First-principles data

| crystal | symmetry | method | remark | calculated energy gap [eV] | measured |
|---|---|---|---|---|---|
| CoIr | P$\bar{6}$m2, #187 | r²SCAN | - | 0.00 | - |
| TlBiP2Se6 | P21/c | HSE06 | - | 1.82 | band gap = 1.27 eV (powder, 295 K, diffuse reflectance) |
| CuSc$_2$Se$_4$ | Fd$\bar{3}$m, #227 | HSE06 | - | 0.00 | - |
| Sc$_3$TeI$_7$ | P3m1, #156 | HSE06 | - | 2.48 | - |
| zabuyelite (Li2CO3) | C2/c | HSE06 | - | 7.28 | optical gap = 7.5 eV (roughly, between 7.1 and 7.6 eV by the onset's assumed shape, at 295 K, by reflection electron energy loss spectroscopy) |
| cubic Ag$_2$WO$_4$ | - | HSE06 | - | 3.36 | band gap = 3.21 eV (powder, diffuse reflectance) |
| K2S2 | P-62m | HSE06 | - | 2.57 | - |
| CaSc2Te4 | C2/m | r²SCAN+rVV10 | - | 0.69 | - |
| NdRh3B2 | P6/mmm | r²SCAN | 4f levels left out | 0.00 | - |
| GdTiTaO$_6$ | P312, #149 | HSE06 | - | 5.08 | - |
| BaBi$_2$O$_6$ | P$\bar{3}$1m, #162 | G0W0 with spin-orbit coupling | - | 3.24 | band gap = 2.6 eV (powder, 295 K, diffuse reflectance) |
| Bi$_4$As$_2$Se$_3$ | P$\bar{3}$m1, #164 | evGW0 | - | 0.76 | - |
| NaAg$_3$HfTe$_4$ | P$\bar{4}$3m, #215 | HSE06 | - | 2.45 | - |
| MoTeSe | P6$_3$mc, #186 | r²SCAN+rVV10 | - | 0.80 | - |
| MgGa$_2$SiN$_4$ | Pmn2$_1$, #31 | HSE06 | - | 4.45 | - |
| Dy$_9$Al$_5$S$_{21}$ | R3, #146 | HSE06 | 4f levels left out | 3.31 | - |